{"compound": "tetragonal spinel LiZnNbO4", "space_group": "P4322", "method": "r2SCANh", "volume [A^3/atom]": 10.9, "measured": "volume = 11.07 Å³/atom (293 K, diffraction)"}